Simulation summary

| compound | symmetry | system | functional | remark | result | observed |
|---|---|---|---|---|---|---|
| SnPb₂S₂Se | #156 | - | HSEsol | - | calculated direct gap E_g,dir 0.275 eV | - |
| magnesium zinc yttrium silicide MgZnYSi₂ | #47 | - | r²SCAN-L | doubtful: the cell and its end members may not have kept one structure | enthalpy of mixing ΔH_mix from the P4/mmm end members Mg₂YSi₂ and Zn₂YSi₂ -14.10 meV atom⁻¹ | - |
| CaRhN | P42/mmc | - | r2SCAN meta-GGA | - | heat of formation -0.7 eV/atom | - |
| V2MoAu | P4/mmm | on the lattice of Ti2MoAu | HSE06 hybrid DFT | - | calculated band gap 0.0 eV | - |
| ordered Si₂.₂₅Ge₀.₇₅N₄ | #1 | - | DFT (PBEsol) | - | average volume per atom 11 Å³/atom | - |
| Ti2Cr | Cmcm | +2.4% uniaxial strain along [010] | HISS | - | average volume per atom 15 Å³/atom | - |
| Ti4ZnAlN2 | P-6m2 | - | PET-OMat-S (machine-learned potential) | without LO-TO splitting | top zone-centre optical mode 604 cm-1 | - |
| LiScRhP | F-43m | - | PBEsol on HSE06 bands with spin–orbit coupling | - | electron mobility averaged over all directions at room temperature 120.7 cm²/(V s); μ_h (300 K, directional average) 155.2 cm²/(V s) | - |
| Zr-Ru-Zn compound Zr₃RuZn₂ | #123 | - | r2SCAN meta-GGA | - | density of states within about 0.2 eV of the Fermi energy 0.366 states/eV per atom | - |
| hafnium tantalum niobium carbide HfTaNbC₂ | #44 | +2% biaxial strain in the (001) plane | r2SCAN meta-GGA | without LO-TO splitting | top zone-centre optical mode 631 cm-1 | - |
| lanthanum gold germanide LaAuGe | #187 | - | DFT-LDA | doubtful: it includes the strain energy of another functional's geometry | heat of formation -0.9 eV/atom | - |
| barium beryllium tin oxide BaBeSnO₄ | #8 | - | HLE17 | - | electron effective mass m* 0.62 m₀ | - |
| tantalum aluminum silicide Ta₂Al₃Si | #69 | - | RPA@r²SCAN | - | heat of formation 0.0 eV/atom | - |
| Ta | Im-3m | -1.2% uniaxial strain along [111] | MS-PBEl | - | average volume per atom 18 Å³/atom | unstrained Ta (Im-3m): volume = 18.06 Å³/atom (diffraction) |
| wurtzite BP | P63mc | +1.5% biaxial strain in the (11-20) plane | DFT-LDA | - | wavenumber of the lowest-lying optical phonon at the Brillouin zone centre (negative if imaginary) 215.7 cm-1 | - |
| wurtzite ZnTe | P63mc | +3% biaxial strain in the (11-20) plane | MACE-MPA-0 (machine-learned potential) | - | wavenumber of the lowest-lying optical phonon at the Brillouin zone centre (negative if imaginary) 44.44 cm-1 | - |